Calculated properties

r2SCAN+D4 run on 15R-ZnS (R3m) finished: average volume per atom = 19.4 Å3/atom [expt.: volume = 19.85 Å³/atom (15-layer polytype, diffraction)]
MACE-MPA-0 (machine-learned potential) run on monoclinic ScGa2BN4 (Cm, no. 8) finished: average volume per atom = 10.7 Å3/atom
PET-MAD-S 1.6 (machine-learned potential) run on alpha-GeTe, uniaxially strained by -1.2% along [0001] finished: average volume per atom = 27.6 Å3/atom [expt.: unstrained GeTe (Fm-3m): volume = 27.27 Å³/atom (diffraction)]
r2SCAN run on trigonal ordered In0.5Ga0.125Al0.375N (P3m1, no. 156) finished: average volume per atom = 13.1 Å3/atom
rSCAN run on SnHfO4 (Cmmm) finished: average volume per atom = 12.3 Å3/atom
PBE+U run on Cs2KCo3F9 (P63/mmc) finished: average volume per atom = 15.9 Å3/atom
PBEsol run on ReIrCu2N6 (R-3), at 4 GPa finished: average volume per atom = 10.0 Å3/atom
PET-MAD-S 1.6 (machine-learned potential) run on trigonal CdPbSSe (P3m1, no. 156) finished: average volume per atom = 31.9 Å3/atom
MACE-MPA-0 (machine-learned potential) run on orthorhombic Ni6Pt3Fe2Mn (Pmm2, no. 25), (100) plane strained biaxially by +2.4% finished: average volume per atom = 12.9 Å3/atom
Buckingham (force field) run on anatase TiO2, external pressure of 4.5 GPa finished: average volume per atom = 11.0 Å3/atom [expt.: TiO2 (I41/amd) at ambient pressure: volume = 11.36 Å³/atom (diffraction)]
r2SCAN run on cubic SrB6 (Pm-3m, no. 221) finished: average volume per atom = 10.5 Å3/atom
PET-OMAD-S+D3(BJ) (machine-learned potential) run on InAl2GaPAs3 (Pm), +1.5% biaxial strain in the (001) plane finished: average volume per atom = 23.1 Å3/atom
PBEsol run on monoclinic InSc4YN6 (C2/m, no. 12), (001) plane strained biaxially by +1.6% finished: average volume per atom = 12.2 Å3/atom
PBEsol run on hexagonal MnTe (P6_3/mmc, no. 194), uniaxially strained by -2% along [11-20] (remark: not the ground state; doubtful) finished: average volume per atom = 20.6 Å3/atom [expt.: unstrained MnTe (Fm-3m): volume = 26.73 Å³/atom (diffraction)]
PET-MAD-S 1.6 (machine-learned potential) run on Z-phase CrNbN, (001) plane strained biaxially by -0.5% finished: average volume per atom = 11.1 Å3/atom [expt.: unstrained CrNbN (P4/nmm): volume = 11.36 Å³/atom (diffraction)]
PBEsol run on tetragonal TiPbBa2O6 (P4/mmm, no. 123) finished: average volume per atom = 14.3 Å3/atom